rev-vdW-DF2 run on SrTl2F4 in I4/mmm, tetragonal finished: cell volume per atom = 20 A^3/atom
DFT (r2SCAN) run on AlFe5S8 in F-43m, cubic finished: cell volume per atom = 18 A^3/atom
DFT (r2SCAN) run on Th4Pr3N7 in R3, rhombohedral finished: cell volume per atom = 17 A^3/atom
r2SCAN+D4 run on pilsenite (Bi4Te3) finished: cell volume per atom = 33 A^3/atom [experiment: volume = 34.22 Å³/atom (diffraction)]
r2SCAN+rVV10 run on AuAgSiSe3 in Cc, monoclinic finished: cell volume per atom = 24 A^3/atom
r2SCAN+rVV10 run on TaSiAs in P4/nmm, tetragonal finished: cell volume per atom = 16 A^3/atom [experiment: volume = 16.03 Å³/atom (diffraction)]
r2SCAN+U run on WFe4O9 in P-1, triclinic finished: cell volume per atom = 11 A^3/atom
DFT (r2SCAN) run on delta-WN finished: cell volume per atom = 10 A^3/atom [experiment: volume = 10.23 Å³/atom (diffraction)]
hybrid DFT (HSE06) run on SnTiO3 in R-3, rhombohedral finished: cell volume per atom = 17 A^3/atom
r2SCAN+rVV10 run on Sn4CaTe5 in I4/m, tetragonal finished: cell volume per atom = 32 A^3/atom
r2SCAN+rVV10 run on Al3Be2SiC2N3 in R3m, rhombohedral finished: cell volume per atom = 10 A^3/atom
DFT (r2SCAN) run on MgSc4B6 in Cmmm, orthorhombic finished: cell volume per atom = 12 A^3/atom